DFT results

When In$_{3}$Ga$_{3}$S$_{2}$Se$_{4}$ [No. 8] (-3% [100] uniaxial strain) is calculated with rev-vdW-DF2, the average volume per atom is 25.9 Å3/atom.
We ran hybrid DFT (HSE06) on KLaZr$_{2}$Se$_{6}$ [No. 123] (at a pressure of 3 GPa) (remark: doubtful: the step to a band edge, which was taken from another method's bands, may not hold here) and found that its calculated energy gap is 0.34 eV.
We ran DFT-PBE on CaF2 [Fm-3m] and found that its low-frequency dielectric constant is 8.7. When it is measured, the static permittivity is 6.8 (at 300 K, by the method of substitution, on single crystals).
We ran DFT-PBEsol on MnP-type NiSi (+0.5% isotropic strain within the (001) plane) and found that its unit cell dimension a is 5.107 Å, its lattice constant b is 3.392 Å, its c is 5.477 Å, its theoretical density is 6.074 g/cm³, its ⟨d$_{NN}$⟩ is 2.268 Å and its shortest Si nearest-neighbour distance is 2.268 Å. Experimentally, NiSi (Pnma) has a = 5.18, b = 3.34, c = 5.62 Å (diffraction, on the paper's own axes). Experimentally, unstrained NiSi (B31 (MnP type), Pnma) has a density of 5.86 g/cm³.